At the WC level, MoHf<sub>2</sub>CN<sub>2</sub> in Imm2, No. 44 (remark: doubtful: it includes the strain energy of another functional's geometry) shows an enthalpy of formation of -1.17 eV per atom.
According to HSE06 hybrid DFT, TiRuIrAl in F-43m has a mean atomic volume of 13.8 Å3/atom.
At the rev-vdW-DF2 level, TiWGe in P-62m shows an electronic DOS in a window of about ±0.2 eV centered on the Fermi energy of 0.856 states/eV per atom.
According to DFT (PBEsol), Na2CuSbS4 in I-42m has an electron effective mass of 0.21 m_0.
At the DFT (PBEsol) level, Pt<sub>3</sub>RuCa<sub>2</sub> in R-3m, No. 166 shows a mean atomic volume of 18.0 Å3/atom.
At the r²SCAN+SOC level, MoTiCN in Pmm2, No. 25 shows an electronic DOS in a window of about ±0.2 eV centered on the Fermi energy of 0.628 states/eV per atom and an average band velocity magnitude at E<sub>F</sub> of 2.524 10⁵ m/s.
According to HSE06 hybrid DFT, MgCaSeS in Amm2, No. 38 (-3.6% uniaxial strain along [010], other dimensions held) has a calculated min. direct gap of 3.664 eV, an E(ε) − E(0) of 8.379 meV atom⁻¹ and a stress along the uniaxial loading direction (positive for tension) of -3.237 GPa.
According to r2SCAN meta-GGA, ZnNaCs<sub>2</sub>F<sub>6</sub> in Fm-3m, No. 225 (at 16 GPa) has an a of 8.107 Å, a density ρ of 5.836 g/cm³, an average nearest-neighbor distance ⟨d<sub>NN</sub>⟩ of 2.124 Å, a minimum first-shell coordination distance d<sub>min</sub> of Cs of 2.869 Å, a maximum first-shell bond length around cesium of 2.869 Å and a volumetric strain of -19.08 %.
According to HISS, AlIn<sub>4</sub>As<sub>4</sub>Sb in R3m, No. 160 has a mean atomic volume of 28.1 Å3/atom.
At the HSE06 hybrid DFT level, NbPO5 in P4/nmm (-0.8% biaxial strain in the (100) plane) shows a mean atomic volume of 12.1 Å3/atom. As measured, unstrained NbPO5 (P4/n) has a volume of 11.97 Å³/atom (diffraction).
At the r2SCAN meta-GGA level, Ga<sub>4</sub>SrO<sub>7</sub> in C2/c, No. 15 shows a minimum first-shell coordination distance d<sub>min</sub> of Ga of 1.798 Å and a maximum first-shell bond length around gallium of 1.888 Å.
According to HSE06 hybrid DFT, In3GaAlAs5 in R3m has an electron effective mass of 0.05 m_0.